First-principles data

[r2SCAN] In4AlGaSb6 [Pm]: computed E_g = 0.18 eV
[PBE] lithium hexafluorohafnate (Li2HfF6) [P-31m, no. 162], (10-10) facet, 12.9 Å thick film: computed E_g = 7.63 eV
[r²SCAN+D3(BJ)] Sb2Se2Te [R3m, no. 160], ultrathin sheet, 2 monolayers (remark: doubtful): conduction band minimum below the vacuum level = 5.12 eV
[r2SCAN] silver (Ag) [Fm-3m, no. 225] (remark: doubtful): electronic DOS in a window of about ±0.4 eV centered on the Fermi energy = 0.313 states/eV per atom
[PET-OMat-S (machine-learned potential)] GaAlN2 [P3m1, no. 156], substitutional Si impurity at the N site (site 6 of 6), 1 of 24 replaced: substitutional energy = 6.19 eV
[r²SCAN+D3(BJ)] HfZrSe2Te2 [P-3m1, no. 164], substitutional Nb impurity at the Hf site, 1 of 4 replaced (remark: doubtful): electronic DOS in a window of about ±0.4 eV centered on the Fermi energy = 0.300 states/eV per atom
[PBE] PdNiAlBi [Pmn21], (110) surface, 10.5 Å film: computed E_g = 0.00 eV
[PBE] Pb3S2Se [P-3m1], As substituting for Se, 1 in 4 (remark: doubtful: it includes the strain energy of another functional's geometry): substitutional energy = 1.78 eV
[RPBE] CuAu-ordered Ga2AsP [P-4m2] (remark: doubtful: it includes the strain energy of another functional's geometry): enthalpy of mixing ΔH_mix from the F-43m end members GaAs and GaP = 9.507 meV/atom
[revPBE] ZrSnS4 [P2/m, no. 10], ultrathin sheet, 3 monolayers: valence band maximum below the vacuum level = 6.47 eV
[PBE] ZnCd3S2Se2 [Fmm2]: average volume per atom = 26.2 Å³/atom
[revPBE] rock-salt lead telluride, neutral Pb vacancy, 32-atom supercell (remark: doubtful): net spin magnetization integrated over the cell = 0.286 μB, largest local spin magnetic moment μ_spin = 0.019 μB
[PBEsol] hexagonal-diamond Ge [P63/mmc], (11-20) surface, 6.0 Å film, hydrogen-capped: conduction band minimum below the vacuum level = 3.07 eV
[PBE] Bi2TiWO8 [C2, no. 5], neutral Bi vacancy (site 1 of 2), 24-atom supercell: mean radial displacement of the defect's first coordination shell (positive outward) = 0.213 Å, maximum host-atom displacement = 0.462 Å
[PBEsol] perovskite BaZrS3 [Pnma], (100) surface, 10.6 Å film: mean nearest-neighbor separation = 2.589 Å, film thickness measured between the outermost atomic centers = 9.694 Å, shortest interatomic distance d_min = 2.343 Å
[PBE] TiNi2Al [Fm-3m], neutral Ti vacancy, 32-atom cell, from the pure elements: energy of formation = 2.64 eV
[PBE] (001) B1 cadmium selenide surface, 17.2 Å thick film (remark: doubtful): electronic DOS in a window of about ±0.2 eV centered on the Fermi energy = 0.193 states/eV per atom
[PW91] AlGa3O6 [Cm, no. 8], neutral O vacancy (site 6 of 6), 30-atom supercell: computed largest spacing between adjacent energy levels near the Fermi level = 2.169 eV, computed E_LUMO − E_HOMO = 2.169 eV [measured: Al0.5Ga1.5O3 (alloy, monoclinic beta, C2/m): band gap = 5.15 eV (film, XPS energy loss onset)]
[PBEsol] YNbPd, (110) film, about 9 Å thick: electronic DOS in a window of about ±0.2 eV centered on the Fermi energy = 1.074 states/eV per atom
[rev-vdW-DF2] Sn2SSe3 [P-1], neutral Se vacancy (site 2 of 3), 24-atom cell, from the pure elements (remark: doubtful: it includes the strain energy of another functional's geometry): energy of formation = 0.99 eV
[r2SCAN] Cd3HgS4 [Amm2, no. 38], substitutional Ga impurity at the Hg site, 1 of 4 replaced: length of lattice vector a = 4.194 Å, cell length b = 8.300 Å, unit-cell edge length c = 11.70 Å, average nearest-neighbor distance at the 4-coordinate dopant site = 2.315 Å, relative change in volume per atom = -0.681 %
[PET-OMat-S (machine-learned potential)] InGaSb2 [P3m1, no. 156]: elastic stiffness constant C44 = 17.79 GPa, VRH Poisson's ratio = 0.272, Vickers hardness (empirical model) = 3.156 GPa, polycrystalline longitudinal elastic wave velocity v_l = 3.539 km s⁻¹, transverse acoustic velocity v_T in polycrystalline form = 1.981 km s⁻¹, Debye temperature derived from elastic moduli = 203.9 K
[PET-OMAD-S+D3(BJ) (machine-learned potential)] (11-20) wurtzite indium phosphide surface [P63mc, no. 186], 10.4 Å thick film: specific surface energy = 0.90 J/m^2 [measured: InP (F-43m): surface energy = 0.86 J/m² ((110) face, fracture surface energy)]
[PET-OMat-S (machine-learned potential)] (001) scheelite zirconium germanate surface, 7.9 Å thick film: specific surface energy = 0.84 J/m^2
[PBEsol] (110) TiTaGe2Si2 surface [F222, no. 22], 4.2 Å thick film: mean nearest-neighbor separation = 2.560 Å, film thickness measured between the outermost atomic centers = 3.005 Å, shortest interatomic distance d_min = 2.514 Å
[LDA] Nb2W2Se5Te3 [P3m1, no. 156], neutral Te vacancy (site 3 of 3), 36-atom supercell: electronic DOS in a window of about ±0.4 eV centered on the Fermi energy = 0.458 states/eV per atom
[PET-OMAD-S (machine-learned potential)] Sr3Cd2InAl6Sb3 [P31m]: bulk modulus B = 41 GPa
[PBE] RbKRhF6 [F-43m, no. 216]: largest local spin magnetic moment μ_spin = 0.633 μB
[PBEsol] TiSnS2Se2, ultrathin sheet (remark: doubtful): WF = 5.89 eV
[LDA] TiZrCN [P4/mmm], (110) surface, 11.2 Å film (remark: doubtful: it includes the strain energy of another functional's geometry): specific surface energy = 1.57 J/m^2
[CHGNet 0.3.0 (machine-learned potential)] Ta3Ge5Si [C2], (001) surface, 13.5 Å film: specific surface energy = 0.74 J/m^2
[r2SCAN] CsOs2O6 [I41/amd, no. 141], neutral O vacancy, 36-atom supercell, referenced to the pure elements: energy of formation = 3.14 eV